[r²SCANh] wulfenite (lead molybdenum oxide): elastic constant C33 = 101 GPa, elastic constant C44 = 27.3 GPa, elastic constant C66 = 39.7 GPa [measured: C33 95.2 GPa (single crystal, 293 K), C44 26.4 GPa (single crystal, 293 K), C66 35.4 GPa (single crystal, 293 K)]
[optB88-vdW] cubic caesium lead chloride: elastic constant C33 = 59.1 GPa, elastic constant C44 = 5.2 GPa, elastic constant C66 = 5.2 GPa [measured: C44 5.04 GPa (by ultrasound)]
[r²SCANh] orthorhombic calcium zirconium trioxide [#62]: elastic constant C33 = 276 GPa, elastic constant C44 = 86.9 GPa, elastic constant C66 = 98.9 GPa
[BEEF-vdW] hcp Gd [P63/mmc]: elastic constant C33 = 64.8 GPa, elastic constant C44 = 19.0 GPa, elastic constant C66 = 21.4 GPa [measured: C33 71.91 GPa (hexagonal, single crystal, 298 K), C44 20.77 GPa (single crystal, 300 K)]
[r²SCAN+D3] γ-copper monoiodide: elastic constant C33 = 58.8 GPa, elastic constant C44 = 22.9 GPa, elastic constant C66 = 22.9 GPa [measured: C44 18.2 GPa (sphalerite)]
[PBE+D3] diaspore (AlO(OH)) [Pnma]: elastic constant C33 = 266 GPa, elastic constant C44 = 93.3 GPa, elastic constant C66 = 125 GPa
[BLYP] GaV4S8 [F-43m]: elastic constant C33 = 99.9 GPa, elastic constant C44 = 45.4 GPa, elastic constant C66 = 45.4 GPa
[HSE06] terbium iron garnet (TbIG): elastic constant C33 = 275 GPa, elastic constant C44 = 78.8 GPa, elastic constant C66 = 78.8 GPa
[r²SCAN+D4] hexagonal cadmium(II) selenide: elastic constant C33 = 83.1 GPa, elastic constant C44 = 12.5 GPa, elastic constant C66 = 13.9 GPa [measured: C33 84.3 GPa, C44 13.15 GPa (single crystal, 300 K), C66 14.3 GPa]
[LDA] BaFeSi4O10 [P4/ncc]: elastic constant C33 = 98.5 GPa, elastic constant C44 = 20.6 GPa, elastic constant C66 = 44.6 GPa
[optB88-vdW] hexagonal vanadium diboride: elastic constant C33 = 472 GPa, elastic constant C44 = 213 GPa, elastic constant C66 = 274 GPa
[r²SCAN+rVV10] cerium ruthenium antimonide CeRu4Sb12 [#204]: elastic constant C33 = 218 GPa, elastic constant C44 = 49.2 GPa, elastic constant C66 = 49.2 GPa
[optB86b-vdW] topaz-OH (Al2H2O6Si) [#62]: elastic constant C33 = 264 GPa, elastic constant C44 = 107 GPa, elastic constant C66 = 94.9 GPa
[PBE] MnWO4 [P2/c]: elastic constant C33 = 250 GPa, elastic constant C44 = 56.7 GPa, elastic constant C66 = 26.9 GPa
[r2SCAN] barium magnesium tetrafluoride (BaMgF4) [#36]: elastic constant C33 = 102 GPa, elastic constant C44 = 25.0 GPa, elastic constant C66 = 32.9 GPa
[rev-vdW-DF2] α-elemental iron: elastic constant C33 = 301 GPa, elastic constant C44 = 113 GPa, elastic constant C66 = 113 GPa [measured: C44 116 GPa (α (ferrite), single crystal)]
[PBE0] terbium tetraboride (TbB4) [#127]: elastic constant C33 = 463 GPa, elastic constant C44 = 114 GPa, elastic constant C66 = 139 GPa
[HSEsol] NaCl-type sodium iodide: elastic constant C33 = 36.0 GPa, elastic constant C44 = 7.4 GPa, elastic constant C66 = 7.4 GPa [measured: C44 7.4 GPa (NaCl structure, single crystal, 298 K, adiabatic, ultrasonic)]
[BLYP] Ca4GdO(BO3)3 [Cm]: elastic constant C33 = 151 GPa, elastic constant C44 = 31.4 GPa, elastic constant C66 = 49.0 GPa
[PBE+D3] Cr2O3 [R-3c]: elastic constant C33 = 333 GPa, elastic constant C44 = 146 GPa, elastic constant C66 = 88.6 GPa [measured: C33 362 GPa (eskolaite, 298 K), C44 159 GPa (single crystal)]
[BLYP] rutile-type cobaltous fluoride: elastic constant C33 = 176 GPa, elastic constant C44 = 32.7 GPa, elastic constant C66 = 73.6 GPa
[r2SCAN] alunite (Al3H6KO14S2): elastic constant C33 = 69.7 GPa, elastic constant C44 = 44.2 GPa, elastic constant C66 = 71.1 GPa
[vdW-DF3-opt2] rock salt terbium(III) nitride: elastic constant C33 = 360 GPa, elastic constant C44 = 119 GPa, elastic constant C66 = 119 GPa
[HSEsol] orthorhombic perovskite neodymium scandium oxide: elastic constant C33 = 310 GPa, elastic constant C44 = 93.8 GPa, elastic constant C66 = 113 GPa
[vdW-DF2] rock salt calcium monoselenide: elastic constant C33 = 99.8 GPa, elastic constant C44 = 27.6 GPa, elastic constant C66 = 27.6 GPa
[vdW-DF2] AsCNb2 MAX phase: elastic constant C33 = 291 GPa, elastic constant C44 = 126 GPa, elastic constant C66 = 87.6 GPa
[AM05] calcium tantalum gallium silicate (Ca3Ga3TaSi2O14) [#150]: elastic constant C33 = 215 GPa, elastic constant C44 = 15.3 GPa, elastic constant C66 = 36.9 GPa [measured: C33 227.3 GPa (296 K, at constant electric field), C44 41.7 GPa (296 K, at constant electric field), C66 40.6 GPa (impedance and pulse-echo)]
[r2SCAN] cubic columbium carbide: elastic constant C33 = 679 GPa, elastic constant C44 = 182 GPa, elastic constant C66 = 182 GPa [measured: C44 150 GPa (rock salt, single crystal)]
[r²SCAN+rVV10] zinc blende aluminium arsenide: elastic constant C33 = 118 GPa, elastic constant C44 = 58.2 GPa, elastic constant C66 = 58.2 GPa [measured: C44 57.2 GPa (zinc blende, 300 K)]
[revPBE] CuH [P63mc]: elastic constant C33 = 143 GPa, elastic constant C44 = 33.2 GPa, elastic constant C66 = 31.6 GPa
[r2SCAN] Mg2Pb [Fm-3m]: elastic constant C33 = 81.1 GPa, elastic constant C44 = 36.9 GPa, elastic constant C66 = 36.9 GPa [measured: C44 30.9 GPa]
[optB88-vdW] cobalt triphosphide skutterudite: elastic constant C33 = 311 GPa, elastic constant C44 = 111 GPa, elastic constant C66 = 111 GPa